Simulation summary

gamma-CuI [F-43m], at 8 GPa
functional: SCAN
calculated VBM–CBM gap: 1.90 eV
expt.: CuI (F-43m) at ambient pressure: band gap 3.12 eV

HfSnS4, sheet
functional: DFT-PBEsol
valence band maximum below the vacuum level: 6.50 eV

CdInGaTe4 [#16]
functional: DFT-PBEsol
remark: doubtful
average high-frequency dielectric constant: 10.85
orientationally averaged refractive index in the long-wavelength limit: 3.294

silver indium disulfide [#166], with the lattice vectors of AgBiS2
functional: DFT-PBE
average nearest-neighbor distance ⟨d_NN⟩: 2.794 angstrom
mean distance d_avg of the 6 nearest atoms from the In site: 2.761 angstrom

ScInSi2O7 [#5]
functional: DFT-PBE
remark: doubtful: it includes the strain energy of another functional's geometry
ΔH_f: -2.71 eV/atom

Y2MgP2Br2 [R3m]
functional: PET-OMat-S (machine-learned potential)
lowest q = 0 optical phonon frequency ν_opt (minus sign if imaginary): 44.49 cm^-1

Au3In3N2As2 [P4mm]
functional: DFT-PBEsol
V/N: 19.1 Å3/atom

PdCuCoSn [#156]
functional: vdW-DF-C09
average Fermi velocity: 1.575 10⁵ m/s

cubic HfO2 [Fm-3m]
functional: WC
directionally averaged hole effective mass (harmonic mean): 0.713 m₀

ordered CdS0.5Se0.5 [#166]
functional: DFT-PBE
remark: doubtful
electronic density of states near the Fermi level (within about 0.2 eV): 0.104 states/eV per atom

MgCd3Zn2O6 [#8], +1.6% biaxial strain parallel to (001)
functional: SevenNet-l3i5 (machine-learned potential)
ΔE vs. the undeformed cell: 3.010 meV per atom
mean in-plane normal stress in the tension-positive convention: 2.002 GPa

Hf3ZrNb2N6 [P3m1], -1.2% biaxial strain in the (0001) plane
functional: DFT (r2SCAN)
V/N: 11.2 Å3/atom

YTiO3 [#161]
functional: DFT (LDA)
V/N: 11.4 Å3/atom
expt.: YTiO3 (Pnma): volume 11.55 Å³/atom (293 K, diffraction)

In2GaAlSe6 [P-6m2]
functional: DFT (r2SCAN)
calculated VBM–CBM gap: 0.00 eV

TlGaSeTe [#69], uniaxially strained by -2% along [100]
functional: DFT-PBE
average electron effective mass: 0.41 m₀

ordered Sn0.25Si0.75 [#156]
functional: PET-MAD-S 1.6 (machine-learned potential)
G_H: 40.83 GPa
Hill-averaged Young's modulus: 102.9 GPa
C11: 127.1 GPa
C12: 47.53 GPa
C13: 32.63 GPa
C33: 165.4 GPa

BaFe2PbO6 [#123], -1.6% biaxial strain parallel to (001)
functional: DFT-PBE
electronic density of states near the Fermi level (within about 0.2 eV): 0.243 states/eV per atom
degree of spin polarisation around E_F: -12.09 %
highest spin moment of any atom: 2.811 Bohr magnetons
mean in-plane normal stress in the tension-positive convention: -3.929 GPa

Mg6ZnS7 [R-3m], +1.5% uniaxial strain along [0001]
functional: DFT-PBE
average electron effective mass: 0.41 m₀

LuAlHfO5 [#38], P = 2 GPa
functional: DFT (r2SCAN)
maximum first-shell O–neighbour separation r_max: 2.317 angstrom
relative volume variation: -1.172 %

MnFeCo3Pd3 [Pmmm], +1.5% shear strain between [100] and [001]
functional: DFT (LDA)
electronic density of states near the Fermi level (within about 0.2 eV): 1.272 states/eV per atom
degree of spin polarisation around E_F: -2.84 %
highest spin moment of any atom: 2.849 Bohr magnetons
ΔE vs. the undeformed cell: 1.182 meV per atom
shear component of the stress tensor: 2.111 GPa

AlN [F-43m], at 3 GPa
functional: PET-OMat-S (machine-learned potential)
V/N: 10.5 Å3/atom
expt.: AlN (P63mc) at ambient pressure: volume 10.43 Å³/atom (diffraction)

Au3Cu4 [Imm2]
functional: PET-OMAD-S (machine-learned potential)
ΔH_f: -0.02 eV/atom

BiRuLa2O6 [#146], P = 10 GPa
functional: hybrid DFT (HSE06)
calculated VBM–CBM gap: 0.00 eV

ScPb2TaO6 [#25]
functional: DFT (r2SCAN)
average electron effective mass: 0.34 m₀